MACE-MPA-0+D3(BJ) (machine-learned potential) gives Li$_{3}$PSeS$_{3}$ (Ama2) an atomic volume of 19.2 Å³/atom. DFT-LDA gives AgInPBr (I2$_{1}$2$_{1}$2$_{1}$) (pressurized to 2 GPa) an atomic volume of 25.6 Å³/atom. MACE-MPA-0 (machine-learned potential) predicts that PdCuSn$_{2}$ (Pnnm) has an atomic volume of 20.1 Å³/atom. PET-OMat-S (machine-learned potential) predicts that Sn$_{5}$SiGe$_{6}$ (P3m1) ((11$\bar{2}$0)-plane biaxial strain: +3%) has an atomic volume of 29.9 Å³/atom. GGA-PBEsol predicts that TiMo2Si6 (C222) has an atomic volume of 13.4 Å³/atom. MACE-MPA-0 (machine-learned potential) gives SnSi$_{2}$Ge$_{3}$ (Cm) (Cm atomic arrangement) an atomic volume of 24.0 Å³/atom. Stillinger-Weber (force field) gives zincblende CdS (F$\bar{4}$3m) ((111)-plane biaxial strain: -0.75%) an atomic volume of 24.6 Å³/atom. In the lab, unstrained CdS (F-43m) shows a volume of 24.81 Å³/atom (diffraction). GGA-PBEsol predicts that matlockite-type SrFCl (uniaxially strained by +3% along [100]) has an atomic volume of 19.5 Å³/atom. Measurements on unstrained SrFCl (P4/nmm) find a volume of 19.74 Å³/atom (diffraction).